Computed values

crystal & space group & system & functional & remark & result & observed \\
\hline
Al2GaP2As (0 1 0) surface & Imm2 & 17.8 Å thick layer & GGA-PBE & - & electron affinity (EA) 4.29 eV & - \\
Hg2CdSe3 & P3m1 & Ag dopant on a Hg site (Ag(Hg)) (site 1 of 2), site fraction 1/8 & GGA-PBEsol & - & unit-cell parameter a 4.310 Å; unit-cell parameter c 10.58 Å; ⟨d⟩ from the doped site to its 4 NNs 2.575 Å; ΔV_atom/V_atom -1.377 % & - \\
antifluorite Na2Se & Fm-3m & Cd substituting for Na, 1 in 32 & WC & doubtful: a missing or small moment may come from starting with too little spin, or none & net spin magnetic moment per cell 0.000 μ_B; maximum atom-resolved spin moment 0.000 μ_B & - \\
PbSbS2Br (1 0 0) surface & C2/m & 13.7 Å thick layer & PBE0@PBE & - & calculated energy gap 2.39 eV & - \\
1T-SnSe2 & P-3m1 & sheet, 2 layers & HSEsol & - & calculated direct gap E_g,dir 1.544 eV & bulk SnSe2 (CdI2 type, P-3m1): smallest direct gap 1.62 eV (single crystal, 300 K, forbidden direct transitions, optical absorption edge) \\
W2AgYO8 & C2/m & - & GGA-PBEsol & - & calculated energy gap 2.89 eV & - \\
ordered Bi2S1.5Te1.5 (0 1 0) surface & Cm & 6.3 Å thick layer & GGA-PBEsol & doubtful: the cell's symmetry or starting geometry may have kept it from a lower structure & electron affinity (EA) 4.32 eV & - \\
MoHfC & P3m1 & - & GGA-PBE & - & Debye temperature from elastic constants 319.8 K & - \\
AlGa3P2As2 & Pm & - & GGA-PBEsol & - & volume 21.4 Å³/atom & - \\
ZnNiZr2Ge2 (0 1 0) surface & Immm & 7.7 Å thick layer & GGA-PBEsol & - & WF 4.24 eV & - \\
CrTiC2 (11-20) surface & R-3m & 8.8 Å thick layer & SevenNet-l3i5 (machine-learned potential) & - & γ_surf 2.48 J/m² & - \\
B1 strontium monoselenide & - & As dopant on a Se site (As(Se)), site fraction 1/16 & vdW-DF-C09 & - & net spin magnetic moment per cell 1 μ_B; maximum atom-resolved spin moment 0.531 μ_B & - \\
AlInCTe (11-20) surface & R3m & 5.4 Å thick layer & SevenNet-l3i5 (machine-learned potential) & - & γ_surf 0.56 J/m² & - \\
Si4GeC3 & P-43m & Al dopant on a Si site (Al(Si)), site fraction 1/16 & GGA-PBE & - & unit-cell parameter a 4.695 Å; ⟨d⟩ from the doped site to its 4 NNs 2.142 Å; ΔV_atom/V_atom 0.554 % & - \\
ordered Mg0.6Zn0.4O & C2/m & - & HSE06+D4 & - & calculated direct gap E_g,dir 5.212 eV & - \\
delta-caesium lead iodide (0 1 0) surface & Pnma & 9.5 Å thick layer & r²SCAN & - & E_vac − E_VBM 5.88 eV & CsPbI3 (orthorhombic perovskite, Pnma): ionisation energy 6.25 eV (film, UPS with fitted band onset) \\
NiCoFe2 (1 1 0) surface & P4/mmm & 6.2 Å thick layer & AM05 & - & calculated energy gap 0.00 eV & - \\
GaAlIn2Sc2N6 & Cm & - & mBJ & - & calculated energy gap 2.28 eV & - \\
WHfCN & P3m1 & S dopant on a N site (S(N)), 11.1% S-doped & GGA-PBEsol & - & unit-cell parameter a 2.991 Å; unit-cell parameter c 5.820 Å; ⟨d⟩ from the doped site to its 6 NNs 2.374 Å; ΔV_atom/V_atom 2.483 % & - \\
In5Sb4Bi & R3m & - & SevenNet-l3i5 (machine-learned potential) & - & ΔE_f -0.08 eV/atom & - \\
CrSBr & Pmmn & neutral S vacancy, 36-atom cell & LDA & - & net spin magnetic moment per cell 38 μ_B; maximum atom-resolved spin moment 3.415 μ_B & - \\
GeSb2S4 & R3m & neutral Ge on the Sb site (Ge(Sb)) (site 1 of 2), periodic cell with 28 atoms & r2SCAN+rVV10 & - & average displacement of first-nearest-neighbor atoms away from the defect site -0.024 Å; maximum host-atom displacement 0.384 Å & - \\
VFeS2Te2 & Cm & two-dimensional crystal, 2 layers thick & PBE+D3(BJ) & doubtful & WF 4.18 eV & - \\
ordered Ga0.25Sc0.25In0.5N & P1 & - & GGA-PBE & - & mass density 5.694 g cm⁻³; mean nearest-neighbour distance 2.056 Å; unit-cell parameter a 6.575 Å; b lattice parameter 6.580 Å; unit-cell parameter c 6.927 Å; average distance from In to its 4 nearest neighbors 2.172 Å & - \\